Boltzmann equation in r2SCAN gives Lu2O3 (R-3c) (temperature: 300) a mean lattice thermal conductivity in r2SCAN at 300 K of 15.7 W/(m K), a lattice thermal conductivity in its worst direction at 300 K by the Boltzmann equation in r2SCAN of 15.29 W/(m K), a ratio of the best direction's lattice thermal conductivity to the worst's at 300 K by the Boltzmann equation in r2SCAN of 1.04, a mean width of the phonons, as a share of their frequency, at 300 K by the Boltzmann equation in r2SCAN of 1.71 % and a share of the lattice thermal conductivity that is tunnelling between modes at 300 K by the Boltzmann equation in r2SCAN of 1.74 %. In experiments on Lu2O3 (Ia-3), the thermal conductivity is 12.5 W/(m K) (295 K).

Boltzmann equation in r2SCAN predicts that Ac2S3 (R-3c) (temperature: 300) has a mean lattice thermal conductivity in r2SCAN at 300 K of 3.41 W/(m K), a lattice thermal conductivity in its worst direction at 300 K by the Boltzmann equation in r2SCAN of 3.13 W/(m K), a ratio of the best direction's lattice thermal conductivity to the worst's at 300 K by the Boltzmann equation in r2SCAN of 1.14, a mean width of the phonons, as a share of their frequency, at 300 K by the Boltzmann equation in r2SCAN of 2.16 % and a share of the lattice thermal conductivity that is tunnelling between modes at 300 K by the Boltzmann equation in r2SCAN of 3.38 %.

Boltzmann equation in r2SCAN gives Cu2BeTiSe4 (P-42m) (temperature: 300) a mean lattice thermal conductivity in r2SCAN at 300 K of 6 W/(m K), a lattice thermal conductivity in its worst direction at 300 K by the Boltzmann equation in r2SCAN of 5.42 W/(m K), a ratio of the best direction's lattice thermal conductivity to the worst's at 300 K by the Boltzmann equation in r2SCAN of 1.32, a mean width of the phonons, as a share of their frequency, at 300 K by the Boltzmann equation in r2SCAN of 1.34 % and a share of the lattice thermal conductivity that is tunnelling between modes at 300 K by the Boltzmann equation in r2SCAN of 0.90 %.

Boltzmann equation in r2SCAN predicts that ordered Hf0.5Zr0.5O2 (P2_1) (temperature: 300) has a mean lattice thermal conductivity in r2SCAN at 300 K of 8.6 W/(m K), a lattice thermal conductivity in its worst direction at 300 K by the Boltzmann equation in r2SCAN of 7.77 W/(m K), a ratio of the best direction's lattice thermal conductivity to the worst's at 300 K by the Boltzmann equation in r2SCAN of 1.27, a mean width of the phonons, as a share of their frequency, in r2SCAN at 300 K of 1.8 % and a share of the lattice thermal conductivity that is tunnelling between modes at 300 K by the Boltzmann equation in r2SCAN of 4.76 %.

Boltzmann equation in r2SCAN predicts that MoBO3 (R-3c) (temperature: 300) (remark: without scattering by spins) has a mean lattice thermal conductivity in r2SCAN at 300 K of 33.0 W/(m K), a lattice thermal conductivity in its worst direction at 300 K by the Boltzmann equation in r2SCAN of 30.62 W/(m K) and a ratio of the best direction's lattice thermal conductivity to the worst's at 300 K by the Boltzmann equation in r2SCAN of 1.12.

Boltzmann equation in r2SCAN predicts that V2Ni2Ga2Ge7 (Imm2) (temperature: 300) has a mean lattice thermal conductivity in r2SCAN at 300 K of 10.7 W/(m K), a mean width of the phonons, as a share of their frequency, at 300 K by the Boltzmann equation in r2SCAN of 0.67 % and a share of the lattice thermal conductivity that is tunnelling between modes at 300 K by the Boltzmann equation in r2SCAN of 2.50 %.

Boltzmann equation in r2SCAN predicts that LiBe2BO4 (I-42m) (temperature: 300) has a mean lattice thermal conductivity in r2SCAN at 300 K of 87.0 W/(m K), a lattice thermal conductivity in its worst direction at 300 K by the Boltzmann equation in r2SCAN of 85.20 W/(m K), a ratio of the best direction's lattice thermal conductivity to the worst's at 300 K by the Boltzmann equation in r2SCAN of 1.06, a mean width of the phonons, as a share of their frequency, at 300 K by the Boltzmann equation in r2SCAN of 0.31 % and a share of the lattice thermal conductivity that is tunnelling between modes at 300 K by the Boltzmann equation in r2SCAN of 0.36 %.

Boltzmann equation in r2SCAN gives YZr2Co2NiSb3 (P3m1) (temperature: 300) a mean lattice thermal conductivity in r2SCAN at 300 K of 11.6 W/(m K), a lattice thermal conductivity in its worst direction at 300 K by the Boltzmann equation in r2SCAN of 10.48 W/(m K), a ratio of the best direction's lattice thermal conductivity to the worst's at 300 K by the Boltzmann equation in r2SCAN of 1.16, a mean width of the phonons, as a share of their frequency, at 300 K by the Boltzmann equation in r2SCAN of 0.52 % and a share of the lattice thermal conductivity that is tunnelling between modes at 300 K by the Boltzmann equation in r2SCAN of 1.89 %.